NpSmO₄ [R-3m, no. 166] by r²SCAN => volume 13.2 Å³ per atom
Pd₂Se₃ [R-3m, no. 166] by optB86b-vdW => volume 19.6 Å³ per atom
InRuLa₃ [P6₃/mmc, no. 194] by r²SCAN => volume 30.1 Å³ per atom
Pb₃CaTe₄ [Cmmm, no. 65] by r2SCAN+rVV10 => volume 33.8 Å³ per atom
TeSe₅ [C2, no. 5] by r2SCAN+rVV10 => volume 27.9 Å³ per atom
Pt₃PdLaB [P6/mmm, no. 191] by r²SCAN => volume 16.7 Å³ per atom
Rh₃Fe₂LiO₈ [R3m, no. 160] by r2SCAN+U => volume 10.8 Å³ per atom
SnCdGeAsP [I4₁md, no. 109] by r2SCAN+rVV10 => volume 26.1 Å³ per atom
Rh₃Mn [Pm-3m, no. 221] by r²SCAN => volume 13.7 Å³ per atom
MgNa₆Cl₈ [Fm-3m, no. 225] by r²SCAN => volume 23.1 Å³ per atom
Ruddlesden-Popper Cr₂Sr₃O₇ by r2SCAN+U => volume 12.3 Å³ per atom
ZrTi2O6 [P1] by r2SCAN+U => volume 10.9 Å³ per atom
CrCoLiO₄ [Imma, no. 74] by r2SCAN+U => volume 9.6 Å³ per atom
CaSr₃O₄ [Pm-3m, no. 221] by r²SCAN => volume 16.4 Å³ per atom
PbTh₃C₂ [P6₃/mmc, no. 194] by r²SCAN => volume 23.7 Å³ per atom
Bi₆TeO₁₂ [R-3, no. 148] by r2SCAN+rVV10 => volume 15.3 Å³ per atom
Al₄Mn₃ [Immm, no. 71] by r²SCAN => volume 14.4 Å³ per atom
PdLi₂Cl₄ [Cmce, no. 64] by r²SCAN => volume 19.8 Å³ per atom
Zn2As2O7 [C2/m] by r²SCAN => volume 11.9 Å³ per atom; vs observed: Zn2As2O7 (C2/c): volume = 12.13 Å³/atom (240 K, diffraction)
TiHf₂C₂ [C2/m, no. 12] by r²SCAN => volume 14.0 Å³ per atom
Ti₅Ge₃ [P6₃/mcm, no. 193] by r²SCAN => volume 16.0 Å³ per atom; vs observed: volume = 16.06 Å³/atom (diffraction)
MgSr₂TeO₆ [C2/m, no. 12] by r²SCAN => volume 12.4 Å³ per atom
Heusler ScPd2Sn [Fm-3m] by r²SCAN => volume 17.5 Å³ per atom; vs observed: volume = 17.19 Å³/atom (diffraction)
Fe2(SeO3)3 [P63/m] by HSE06 => volume 14.8 Å³ per atom; vs observed: volume = 14.04 Å³/atom (293 K, diffraction)
SrS3 [Aea2] by HSE06 => volume 25.4 Å³ per atom
GaFeMn [P6₃/mmc, no. 194] by r²SCAN => volume 13.3 Å³ per atom
In₃O₄ [Fd-3m, no. 227] by r²SCAN => volume 14.2 Å³ per atom
AlFeKH₆ [P312, no. 149] by r²SCAN => volume 10.4 Å³ per atom
Mo₁₁Ta₅ [P4/mmm, no. 123] by r²SCAN => volume 16.3 Å³ per atom
Sc3GeS2 [Immm] by r²SCAN => volume 18.9 Å³ per atom
AlNi₂Th [Pmma, no. 51] by r²SCAN => volume 17.4 Å³ per atom
CaAgSb [P63/mmc] by r2SCAN+rVV10 => volume 25.2 Å³ per atom; vs observed: CaAgSb (Pnma): volume = 24.75 Å³/atom (diffraction)